Q: What does r²SCAN give for hexagonal B<sub>4</sub>N<sub>5</sub>Ta<sub>5</sub>Ti<sub>2</sub> (P-6m2, hexagonal)?
A: The magnetic moment is 0.00 μB/atom.

Q: What does r²SCAN give for cubic BaNi<sub>3</sub>Sb<sub>3</sub> (Pm-3, cubic)?
A: The volume is 23.8 Å³/atom.

Q: What does r2SCAN+rVV10 give for rhombohedral FKO<sub>4</sub>Ru (R3, rhombohedral)?
A: The density is 3.63 g/cm³, the energy above competing phases is 94 meV/atom and the cohesive energy is 4.15 eV/atom.

Task: estimate the r2SCAN+rVV10 result for vanadinite (ClO<sub>12</sub>Pb<sub>5</sub>V<sub>3</sub>).
Answer: magnetic moment 0.00 μB/atom

Q: What does r2SCAN+rVV10 give for HgSc2Se4 (P-3m1)?
A: The shear modulus is 10 GPa and the Young's modulus is 29 GPa.

Q: What does r2SCAN+rVV10 give for monoclinic AlCaO<sub>5</sub>Os (C2/c, monoclinic)?
A: The formation energy is -2.44 eV/atom.

Task: estimate the r²SCAN result for trigonal Br<sub>5</sub>Cd<sub>2</sub>Cs (P31m, trigonal).
Answer: density 4.23 g/cm³, energy above competing phases 57 meV/atom and cohesive energy 2.46 eV/atom

Q: What does r²SCAN give for tetragonal MgO<sub>4</sub>V<sub>2</sub> (I4<sub>1</sub>/amd, tetragonal)?
A: The volume is 10.6 Å³/atom.
In the lab, MgO4V2 (Fd-3m) shows a volume of 10.66 Å³/atom (diffraction).

Task: estimate the r²SCAN result for trigonal Cd<sub>2</sub>Li<sub>3</sub>MgP<sub>3</sub> (P3m1, trigonal).
Answer: magnetic moment 0.00 μB/atom

Task: estimate the r2SCAN+rVV10 result for Lu2SnTe4 (C2/c).
Answer: formation energy -1.16 eV/atom

Task: estimate the r²SCAN result for hexagonal CuF<sub>4</sub>Rb (P-62m, hexagonal).
Answer: density 4.11 g/cm³, energy above competing phases -21 meV/atom and cohesive energy 3.56 eV/atom

Q: What does r²SCAN give for RbRuSe2 (C2/c)?
A: The formation energy is -0.70 eV/atom.

Q: What does r2SCAN+rVV10 fit to orders, Monte Carlo give for tetragonal Cs<sub>2</sub>I<sub>4</sub>Ni (I4/mmm, tetragonal)?
A: The Néel temperature by the fit to orders is 310 K.

Task: estimate the r²SCAN result for monoclinic CaF<sub>6</sub>Zn<sub>2</sub> (C2/m, monoclinic).
Answer: calculated least direct gap 5.63 eV

Q: What does r2SCAN+U give for triclinic FeO<sub>6</sub>Ti<sub>2</sub>Zn (P1, triclinic)?
A: The volume is 10.5 Å³/atom.

Q: What does DD-RSH-CAM with spin-orbit coupling give for trigonal BaCd<sub>2</sub>P<sub>2</sub> (P-3m1, trigonal)?
A: The calculated band gap is 1.52 eV.
Experiment gives it a band gap of 1.46 eV (powder, photoluminescence).

Task: estimate the GGA-PBE result for Hf2Pd2Zn (P4/mbm).
Answer: calculated band gap 0.00 eV

Q: What does HSE give for tetragonal Ge<sub>2</sub>MnNa<sub>2</sub>Se<sub>6</sub> (I4/mcm, tetragonal)?
A: The calculated band gap is 2.34 eV.
Experimentally, it has an optical gap of 1.93 eV (an indirect gap, at an unstated temperature, by UV-vis-NIR spectroscopy).

Task: estimate the r2SCAN+rVV10 fit to orders result for monoclinic As<sub>4</sub>Mn<sub>3</sub>Rb<sub>2</sub>Sn (Cm, monoclinic) (transition: Néel).
Answer: Curie-Weiss temperature by the fit to orders -1893 K, magnon bandwidth by the fit to orders 192 meV and magnon speed by the fit to orders 23.0 km/s

Q: What does r2SCAN+U+rVV10 fit to orders, Monte Carlo give for Rb2NiMnBr6 (Fm-3m) (transition: Curie)?
A: The Curie temperature by the fit to orders is 237 K.

Task: estimate the r2SCAN+rVV10 result for trigonal As<sub>4</sub>Ge<sub>2</sub>Te<sub>3</sub> (P-3m1, trigonal).
Answer: formation energy 0.01 eV/atom

Task: estimate the r²SCAN result for ZrNb3 (Fm-3m).
Answer: density 8.07 g/cm³, cohesive energy 6.15 eV/atom and states at Fermi level 1.74 per eV per atom

Q: What does r2SCAN+rVV10 give for rhombohedral In<sub>3</sub>KS<sub>4</sub> (R-3m, rhombohedral)?
A: The calculated band gap is 0.99 eV.

Task: estimate the HSE result for CsTaF6 (R-3).
Answer: calculated least direct gap 8.71 eV